Calculated properties

[PET-OMAD-S+D3(BJ) (machine-learned potential)] trigonal HfSSe (space group P3m1, no. 156), +2% (0001) biaxial strain, out-of-plane dimension fixed (remark: without LO-TO splitting): highest phonon wavenumber at q = 0 (without LO–TO splitting) = 290 cm^-1
[DFT-PBEsol] NaCl-type strontium oxide, uniaxial strain ∥ [001]: -2%: static dielectric constant = 19; vs measured: unstrained SrO (Fm-3m): static permittivity = 13.3 (273 K, dielectric measurement at 2 MHz)
[DFT-r2SCAN] rh-indium oxide: calculated bandgap = 1.8 eV; vs measured: band gap = 3.0 eV (corundum type, approximate)
[PBEsol+D3] orthorhombic ordered GaP0.2Sb0.8 (space group Imm2, no. 44): heat of formation = -0.2 eV atom⁻¹
[DFT (LDA)] orthorhombic GeS (space group Pnma), +2% biaxial strain in the (100) plane: V/N = 20 A^3/atom; vs measured: unstrained GeS (Pnma): volume = 20.48 Å³/atom (diffraction)
[DFT-PBEsol] ordered Hf0.5Zr0.5Se2, isolated sheet, isotropic in-plane strain of +2%: valence band maximum below the vacuum level = 5.7 eV
[DFT-PBEsol] NiTa2O6 (space group P-1), +2% biaxial strain in the (001) plane: V/N = 12 A^3/atom; vs measured: unstrained NiTa2O6 (P42/mnm): volume = 11.33 Å³/atom (diffraction)
[DFT-PBEsol] monoclinic SnWO5 (space group Pm, no. 6), under uniaxial strain of +2.4% in the [100] direction, other dimensions fixed: average nearest-neighbour interatomic distance = 1.898 angstrom, minimum first-shell coordination distance d_min of Sn = 1.953 angstrom, longest Sn bond length in the first coordination shell = 2.239 angstrom
[r2SCAN+D3(BJ)-ATM] delta-MoN (space group P63mc), -2% uniaxial strain along [0001] (remark: doubtful: the average over energy may be far from the value at the Fermi level itself, and can even change the other way): electronic DOS in a window of about ±0.4 eV centered on the Fermi energy = 0.351 states/eV per atom
[DFT-PBEsol] tetragonal NbAg (space group P4/mmm, no. 123), +3% (001) biaxial strain: strain component in the direction normal to (001) = -4.055 %
[DFT (LDA)] rhombohedral PbCdSeTe (space group R3m, no. 160): lowest q = 0 optical phonon frequency ν_opt (minus sign if imaginary) = 59.66 cm^-1
[BLYP] monoclinic ordered Zr0.5Ti0.5O2 (space group P2/c, no. 13), +2% (010) biaxial strain: electron effective mass = 0.72 m_0
[DFT-r2SCAN] rhombohedral TiVO3 (space group R3c, no. 161), -1% (10-10) biaxial strain: cell parameter along the c axis = 13.90 angstrom, density ρ = 4.793 g/cm^3, average nearest-neighbour interatomic distance = 1.946 angstrom, minimum first-shell coordination distance d_min of O = 1.924 angstrom, longest O bond length in the first coordination shell = 2.105 angstrom, strain component in the direction normal to (10-10) = 1.028 %
[DFT-r2SCAN] monoclinic ordered TiSi0.5Ge1.5 (space group Pc, no. 7): electronic DOS in a window of about ±0.4 eV centered on the Fermi energy = 0.333 states/eV per atom, total-energy difference E − E(ordered C2) = -3.942 meV/atom
[DFT-PBEsol] cubic germanium nitride (Ge3N4) (space group I-43d, no. 220), at the lattice parameters of Zr3N4: average nearest-neighbour interatomic distance = 1.827 angstrom, mean bond length between the Ge site and its 8 nearest neighbours = 2.482 angstrom
[DFT-PBEsol] monoclinic GaAlO3 (space group C2/m, no. 12), -1% (001) biaxial strain: V/N = 10 A^3/atom